{"compound": "Mn3ReHf2", "space_group": "R-3m", "method": "SCAN", "remark": "doubtful: it includes the strain energy of another functional's geometry", "formation energy [eV per atom]": -0.27}
{"compound": "Sc2Y2Ge2N", "space_group": "I4/mmm", "method": "optB88-vdW", "density of states within about 0.2 eV of the Fermi level [states/eV per atom]": 0.816}
{"compound": "Li2O", "space_group": "Pnma", "measured": "Li2O (Fm-3m): volume = 8.19 Å³/atom (diffraction)", "method": "CHGNet 0.3.0 (machine-learned potential)", "volume [Å³ per atom]": 8.0}
{"compound": "Fe2NiIrGe8", "space_group": "Immm", "method": "SevenNet-l3i5 (machine-learned potential)", "lowest optical phonon at the zone centre (negative if imaginary) [cm⁻¹]": -41.42}
{"compound": "Ti2V2O7", "space_group": "C2/m", "method": "r²SCAN", "largest spin moment on one atom [μB]": 1.842}
{"compound": "Pt5SSe8Te", "space_group": "P3m1", "system": "+2% equibiaxial strain in (0001), other strain components zero", "method": "rev-vdW-DF2", "energy relative to the unstrained cell [meV/atom]": 11.36, "mean in-plane stress, positive in tension [GPa]": 4.233}
{"compound": "t-hafnium dioxide", "system": "[110] axis strained uniaxially by -0.8%", "measured": "unstrained HfO2 (phase not stated): refractive index = 1.95 (infrared)", "method": "HSE06+BSE", "refractive index at 589 nm with excitons": 2.299}
{"compound": "InAuGeSe2S2", "space_group": "C2", "system": "[100] axis strained uniaxially by -1.6%", "method": "r²SCAN", "volume [Å³ per atom]": 24.4}